Simulation summary

Task: estimate the r2SCAN meta-GGA result for TaIrZn2 (#119).
Answer: unit-cell parameter a 4.231 Å and cell parameter along the c axis 6.598 Å

Q: What does r2SCAN meta-GGA give for Co13Ni3 (Amm2)?
A: The unit-cell parameter a is 4.932 Å, the unit cell dimension b is 8.015 Å and the cell parameter along the c axis is 8.594 Å.

Task: estimate the r2SCAN+D3(BJ) result for ZrMo3S7Cl (#1) (widely separated impurity pair).
Answer: unit-cell parameter a 6.514 Å, unit cell dimension b 6.554 Å, cell parameter along the c axis 12.60 Å and minimum distance between the two chlorine atoms 6.306 Å

Q: What does r2SCAN+D3(BJ) give for Cl substituting for Se (Cl(Se)) (site 1 of 9) in Hf3Zr2SSe9 (#156) (1 out of 36)?
A: The unit-cell parameter a is 3.749 Å, the cell parameter along the c axis is 30.80 Å, the average distance from the impurity site to the 3 nearest atoms is 2.690 Å and the change in average atomic volume is -0.383 %.

Task: estimate the r2SCAN meta-GGA result for TiTa3NbC5 (#8).
Answer: unit-cell parameter a 10.42 Å, unit cell dimension b 3.139 Å and cell parameter along the c axis 7.703 Å

Q: What does r2SCAN meta-GGA give for Se substituting for O (Se(O)) (5-fold site) in Ti4O5 (#87) (1 out of 20)?
A: The unit-cell parameter a is 6.656 Å, the cell parameter along the c axis is 4.227 Å, the average distance from the impurity site to the 5 nearest atoms is 2.444 Å and the change in average atomic volume is 3.895 %.

Q: What does r2SCAN meta-GGA give for Mg2Y3Au2AgIn (Amm2)?
A: The unit-cell parameter a is 4.148 Å, the unit cell dimension b is 13.05 Å, the cell parameter along the c axis is 7.600 Å, the density ρ is 7.523 g/cm^3, the mean nearest-neighbour distance is 2.899 Å and the smallest interatomic separation is 2.766 Å.

In experiments on Cs2NaBiCl6 (Fm-3m), a = 10.843 Å (298 K, diffraction).
Q: What does r2SCAN meta-GGA give for Cs2NaBiCl6 (Fm-3m)?
A: The unit-cell parameter a is 10.88 Å.

Q: What does DFT (PBEsol) give for Au substituting for Cu (Au(Cu)) (3-fold site) in Ba3Cu4Sb4 (#2) (1 out of 12)?
A: The unit-cell parameter a is 4.561 Å, the unit cell dimension b is 4.728 Å, the cell parameter along the c axis is 13.55 Å, the average distance from the impurity site to the 3 nearest atoms is 2.698 Å and the change in average atomic volume is 0.788 %.

In experiments on YbCrO3 (Pnma), a = 5.489, b = 7.471, c = 5.183 Å (powder, X-ray diffraction, on the paper's own axes).
Task: estimate the DFT (PBEsol) result for YbCrO3 (#62) (remark: doubtful).
Answer: unit-cell parameter a 5.491 Å and cell parameter along the c axis 5.113 Å

Experimentally, CsUCuS3 (Cmcm) has a = 4 Å (single crystal, 153 K, single-crystal X-ray diffraction, on the paper's own axes).
Q: What does DFT (PBEsol) give for CsUCuS3 (#63)?
A: The unit-cell parameter a is 3.903 Å, the unit cell dimension b is 15.20 Å and the cell parameter along the c axis is 10.12 Å.

Q: What does r2SCAN meta-GGA give for Ca substituting for Li (Ca(Li)) in ferroelectric LiTaO3 (#161) (1 out of 8)?
A: The unit-cell parameter a is 5.246 Å, the cell parameter along the c axis is 13.74 Å, the average distance from the impurity site to the 6 nearest atoms is 2.389 Å and the change in average atomic volume is 3.644 %.

Task: estimate the r2SCAN+D3(BJ) result for P substituting for Sn (P(Sn)) in BiGaSnTe (#160) (1 out of 7).
Answer: unit-cell parameter a 4.253 Å, cell parameter along the c axis 25.43 Å, average distance from the impurity site to the 4 nearest atoms 2.595 Å and change in average atomic volume -2.459 %

Task: estimate the DFT (PBEsol) result for PtZn8 (I4/mmm).
Answer: unit-cell parameter a 8.135 Å, cell parameter along the c axis 3.766 Å, density ρ 9.569 g/cm^3, mean nearest-neighbour distance 2.683 Å and average bond length from Zn to its 12 closest atoms 2.695 Å

Q: What does r2SCAN meta-GGA give for Si substituting for P (site 3 of 4) in In4P2AsSb (Cm) (1 in 8)?
A: The unit-cell parameter a is 28.50 Å, the unit cell dimension b is 4.293 Å, the cell parameter along the c axis is 7.540 Å, the average distance from the impurity site to the 4 nearest atoms is 2.569 Å and the change in average atomic volume is 0.391 %.

Measurements on Ba5V5O14 (P-3m1) find a = 5.78, c = 11.897 Å (powder, Guinier XRD).
Task: estimate the r2SCAN meta-GGA result for Ba5V5O14 (P-3m1).
Answer: unit-cell parameter a 5.771 Å and cell parameter along the c axis 12.04 Å

Task: estimate the r2SCAN meta-GGA result for TiTaCN (#160).
Answer: unit-cell parameter a 3.085 Å and cell parameter along the c axis 15.20 Å

Q: What does HSE06 hybrid DFT give for Ga substituting for B (Ga(B)) in In3BN4 (#186) (25% Ga-doped)?
A: The unit-cell parameter a is 6.644 Å, the cell parameter along the c axis is 5.390 Å, the average distance from the impurity site to the 4 nearest atoms is 1.912 Å and the change in average atomic volume is 3.924 %.

Q: What does r2SCAN meta-GGA give for AgSn5 (#65)?
A: The unit-cell parameter a is 5.077 Å, the unit cell dimension b is 14.42 Å, the cell parameter along the c axis is 4.201 Å, the density ρ is 7.575 g/cm^3, the mean nearest-neighbour distance is 3.117 Å and the smallest interatomic separation is 3.025 Å.

Task: estimate the r2SCAN meta-GGA result for Si substituting for Ge (Si(Ge)) in PdNiGe (#129) (1 out of 8).
Answer: unit-cell parameter a 3.600 Å, cell parameter along the c axis 6.196 Å, average distance from the impurity site to the 9 nearest atoms 2.443 Å and change in average atomic volume -0.842 %

Q: What does DFT (PBEsol) give for Sc3TiPd4 (#69)?
A: The unit-cell parameter a is 6.486 Å, the unit cell dimension b is 6.536 Å, the cell parameter along the c axis is 12.79 Å, the density ρ is 7.454 g/cm^3, the mean nearest-neighbour distance is 2.777 Å and the average bond length from Pd to its 14 closest atoms is 2.989 Å.

Q: What does r2SCAN meta-GGA give for Sb substituting for Se (Sb(Se)) (site 6 of 6) in MgZnSe2 (#156) (5.56% Sb-doped)?
A: The unit-cell parameter a is 4.101 Å, the cell parameter along the c axis is 20.43 Å, the average distance from the impurity site to the 4 nearest atoms is 2.706 Å and the change in average atomic volume is 1.525 %.

When Se (Pm-3m) is measured, a = 2.97 Å (α'-Se cubic). When Se (phase not stated) is measured, the density is 4.81 g/cm³ (printed as specific gravity).
Task: estimate the r2SCAN meta-GGA result for Se (#221).
Answer: unit-cell parameter a 2.814 Å, density ρ 5.884 g/cm^3, mean nearest-neighbour distance 2.814 Å and average bond length from Se to its 6 closest atoms 2.814 Å

Task: estimate the r2SCAN meta-GGA result for Rb3TaS2Se2 (#42).
Answer: unit-cell parameter a 10.41 Å, unit cell dimension b 12.66 Å and cell parameter along the c axis 8.454 Å